compound	space group	theory	remark	highest Γ-point phonon frequency [cm⁻¹]	expt.
monoclinic Ba(C2H2O4)(C2O4)·2H2O	#15	r²SCAN+rVV10	without LO-TO splitting	3687	-
orthorhombic AuRbO2	#63	r2SCAN	without LO-TO splitting	605	-
monoclinic BaS2C2N2	#15	r2SCAN	without LO-TO splitting	2098	-
monoclinic Lu2Si2O7	#12	r2SCAN	without LO-TO splitting	1107	-
trigonal AlInBaF6	#156	r2SCAN	without LO-TO splitting	577	-
monoclinic BiBaBO4	#11	r2SCAN	without LO-TO splitting	925	-
tetragonal TaAm2AlO6	#87	r2SCAN	has imaginary modes; without LO-TO splitting	797	-
CrVO4-type TiPO4	#63	r²SCAN+U	without LO-TO splitting	1137	highest zone-centre phonon = 1138 cm⁻¹ (single crystal, 295 K, Raman scattering)
orthorhombic ZnCa2As2	#36	r2SCAN	without LO-TO splitting	260	-
KLaTiO4	P4/nmm	r2SCAN	without LO-TO splitting	880	-
orthorhombic CrCs3F7	#55	r²SCAN+U	without LO-TO splitting	633	-
cubic KH	#225	r2SCAN	without LO-TO splitting	480	-
Al3Li4Ge3O12Cl sodalite	-	r2SCAN	without LO-TO splitting	908	-
glaserite-type V2HoK3O8	-	r2SCAN	without LO-TO splitting	966	-
monoclinic TaCeO4	#14	r²SCAN+U	without LO-TO splitting	864	-
K2MgSn2S6	C2/m	r²SCAN+rVV10	without LO-TO splitting	334	-